Simulation summary

Cd2 Mg1 Se3 (P3m1), P3m1-type order, 33% pairs of dissimilar atoms by SevenNet-l3i5 (machine-learned potential) → volume per atom 29.0 Å³ per atom
4H-silicon carbide (P63mc), P = 6 GPa by Vashishta (force field) → volume per atom 10.0 Å³ per atom [observed: SiC (24-layer polytype, R3m) at ambient pressure: volume = 10.37 Å³/atom (diffraction)]
θ-tantalum nitride (P-6m2) by PET-MAD-S 1.6 (machine-learned potential) → compression modulus 261 GPa [observed: bulk modulus = 351 GPa (powder, in situ high-pressure X-ray diffraction)]
Hf1 O8 Sn3 (I-42m), P = 5 GPa by HSE06@PBE → theoretical energy band gap 3.56 eV
As1 Li6 O8 Sb1 (P2) by SevenNet-l3i5 (machine-learned potential) → isotropic shear modulus μ (Hill approximation) 58.36 GPa, Hill-averaged Young's modulus 145.0 GPa, Poisson's ratio from the Hill-averaged bulk and shear moduli 0.242, aggregate compressional wave velocity V_P 6.478 km s⁻¹, aggregate shear-wave velocity V_S 3.778 km s⁻¹, Debye temperature (elastic) 593.3 K
Ba1 F6 Ga1 Li1 (P-31c) by DFT-PBE (remark: doubtful) → orientationally averaged effective hole mass (harmonic average) 3.640 m0
Al1 Ga1 N1 Sb1 (Pmm2) by PET-MAD-S 1.6 (machine-learned potential) → compression modulus 83 GPa
ZnIn2S4, sheet, +1.2% biaxial strain in its plane by revPBE (remark: doubtful) → work function 4.34 eV